Calculated properties

Q: What does r²SCAN+D3(BJ)+SOC give for InAl7N5AsP2 in Pm, No. 6?
A: The cell volume per atom is 14 Å3/atom.

Task: estimate the DFT (LDA) result for Nb4AlSnC2 in P-6m2, No. 187.
Answer: cell volume per atom 15 Å3/atom

Task: estimate the DFT-r2SCAN result for InAl4Sb5 in Imm2, No. 44 (biaxial ε_∥ = -1.5%, (001) plane).
Answer: cell volume per atom 30 Å3/atom

Task: estimate the DFT-r2SCAN result for orthorhombic copper germanium selenide (biaxial ε_∥ = -1%, (001) plane).
Answer: cell volume per atom 21 Å3/atom
As measured, unstrained Cu2GeSe3 (Cc) has a volume of 21.48 Å³/atom (293 K, diffraction).

Q: What does DFT-r2SCAN give for YNiB2 in Amm2?
A: The cell volume per atom is 14 Å3/atom.

Q: What does DFT-r2SCAN give for MgZr2Rh in P4mm, No. 99 (at a pressure of 1.5 GPa)?
A: The cell volume per atom is 19 Å3/atom.

Q: What does TM give for HfTaTi2N2 in Pm?
A: The cell volume per atom is 13 Å3/atom.

Q: What does DFT-PBEsol give for Lu2IrNi3 in R-3m, No. 166?
A: The cell volume per atom is 15 Å3/atom.

Q: What does DFT-r2SCAN give for TaPtGa in F-43m, No. 216?
A: The cell volume per atom is 18 Å3/atom.

Task: estimate the rVV10 result for rhenium ditelluride in P-6m2, No. 187.
Answer: cell volume per atom 28 Å3/atom

Q: What does DFT-PBEsol give for Be4SeTe3 in P-4m2 (at 2 GPa)?
A: The cell volume per atom is 20 Å3/atom.

Task: estimate the DFT-r2SCAN result for Zn2SSe in P3m1 (at 2 GPa).
Answer: cell volume per atom 21 Å3/atom

Task: estimate the rVV10 result for SnMo3S6Te2 in P3m1, No. 156.
Answer: cell volume per atom 21 Å3/atom

Task: estimate the DFT-r2SCAN result for LaGeAl in P63/mmc, No. 194.
Answer: cell volume per atom 24 Å3/atom
In the lab, LaGeAl (I41md) shows a volume of 23.23 Å³/atom (diffraction).

Q: What does DFT-r2SCAN give for LaRuCuB2 in I-4m2, No. 119?
A: The cell volume per atom is 15 Å3/atom.

Task: estimate the DFT-PBEsol result for Cr5Al in P4/mmm, No. 123 (remark: doubtful).
Answer: cell volume per atom 12 Å3/atom

Q: What does DFT-r2SCAN give for Ta2Ru3In in P4/mmm, No. 123?
A: The cell volume per atom is 16 Å3/atom.

Q: What does mBEEF give for CaLaAuGa in F-43m?
A: The cell volume per atom is 26 Å3/atom.

Q: What does DFT-PBEsol give for CsScCdF6 in P312, No. 149?
A: The cell volume per atom is 20 Å3/atom.

Task: estimate the DFT-r2SCAN result for RbYS2 in P63/mmc, No. 194 (biaxial ε_∥ = +1.5%, (10-10) plane).
Answer: cell volume per atom 28 Å3/atom
Measurements on unstrained RbYS2 (R-3m) find a volume of 26.95 Å³/atom (302 K, diffraction).

Task: estimate the DFT-r2SCAN result for TaZrCrMo3 in R3m.
Answer: cell volume per atom 17 Å3/atom

Task: estimate the DFT-r2SCAN result for SrCu in R-3m, No. 166.
Answer: cell volume per atom 31 Å3/atom

Task: estimate the DFT-HSE06 result for YHOSe in P21/m.
Answer: cell volume per atom 17 Å3/atom

Q: What does optB88-vdW give for Pd3TeS4Se in R3, No. 146?
A: The cell volume per atom is 20 Å3/atom.